First-principles data

ThMn2B2 in Fddd / r²SCAN / formation energy: -0.22 eV per atom
MgRhBe in Pnma / GGA-PBE / volume: 13.7 Å³ per atom
Pr2Fe3Co6Si9 in I4/mmm / GGA-PBEsol / volume: 12.7 Å³ per atom
LaEuIn4 in P63/mmc / r²SCAN / bulk modulus: 43 GPa
LuIr(BO3)2 in R-3 / r²SCAN / magnetic moment: 0.00 μB per atom
D03 Fe3Co in Fm-3m / GGA-PBE / density: 8.14 g/cm³ / energy above competing phases: 3 meV/atom / cohesive energy: 4.98 eV/atom / states at Fermi level: 0.57 per eV per atom
K2NaAlBi2 in Ibam / r²SCAN+rVV10 / magnetic moment: 0.00 μB per atom
ordered Cs0.8Na0.2Au in Amm2 / r²SCAN / volume: 36.1 Å³ per atom
LaCuSiS4 in Ama2 / HSE06 / calculated band gap: 2.73 eV
AlRhS3 in R3c / r²SCAN / magnetic moment: 0.00 μB per atom
BaCr(BO3)(CO3) in R3c / GGA-PBE / volume: 12.4 Å³ per atom
YURh6B2 in Fm-3m / GGA-PBE / formation energy: -0.69 eV per atom
La6Mn4Co9Sb in I4/mcm / r²SCAN / formation energy: -0.21 eV per atom
Fe3Ir in Pm-3m / r²SCAN / formation energy: -0.01 eV per atom
Ni3Al6Si in I4/mmm / r²SCAN / density: 4.31 g/cm³ / cohesive energy: 4.42 eV/atom / states at Fermi level: 0.15 per eV per atom
CaNiSn in Pnma / r²SCAN / formation energy: -0.50 eV per atom
CdCr2Te4 in R-3m / r²SCAN+rVV10 (remark: the magnetic order is undecided) / largest atomic moment: 3.32 μB / magnetisation: 0.00 T / size of the spin polarisation at Fermi level: 0.0 % / lead of parallel spins over the best other order: -4 meV per magnetic atom
Sc7Co2Te2 in Imm2, no spin / r²SCAN / calculated band gap: 0.00 eV
GdAg4In in P63mc / r²SCAN / magnetic moment: 0.00 μB per atom
RbF3 in R-3m / B3LYP / magnetic moment: 0.00 μB per atom
Aurivillius-phase BaBi2Ta2O9 in I4/mmm / r²SCAN / volume: 13.7 Å³ per atom; vs expt.: volume = 14.09 Å³/atom (diffraction)
MnP2O6 in C2 / r²SCAN+rVV10 / formation energy: -2.30 eV per atom
Mn2CrBr2Cl4 in P21/c / r²SCAN+U+rVV10 / largest atomic moment: 4.43 μB / magnetisation: 0.00 T / lead of parallel spins over the best other order: -17.9 meV per magnetic atom
YWN3 in P212121 / r²SCAN / volume: 12.1 Å³ per atom
Cs3VF6 in I4/m / r²SCAN+rVV10 / largest atomic moment: 1.52 μB / magnetisation: 0.11 T / lead of parallel spins over the best other order: 0.0 meV per magnetic atom
AgSe2 in Pa-3 / r²SCAN / density: 6.38 g/cm³ / energy above competing phases: -22 meV/atom / cohesive energy: 2.73 eV/atom / states at Fermi level: 0.50 per eV per atom
ThSbN in I41/amd / r²SCAN / formation energy: -1.37 eV per atom
LiMn2SnN in P4/mmm / r²SCAN / volume: 13.4 Å³ per atom
ScNiBe2 in R-3m / GGA-PBE / bulk modulus: 116 GPa
Pb2Y2O7 in Fd-3m / r²SCAN / density: 7.71 g/cm³ / energy above competing phases: -35 meV/atom / cohesive energy: 5.39 eV/atom
VPt3 in Pm-3m, double counting: fixed, kelvin: 600 / PBEsol+DMFT at 600 K with a fixed double counting, paramagnetic / paramagnet's gap by DMFT: 0.0 eV / mass enhancement by DMFT: 2.1 / electronic heat capacity coefficient γ by DMFT, per formula unit: 42.8 mJ/(mol K²) / paramagnet's largest lasting local moment along one axis by DMFT: 1.4 μB / largest instantaneous local moment along one axis by DMFT: 2.22 μB
Li5Ge2 in R-3m / GGA-PBE / magnetic moment: 0.00 μB per atom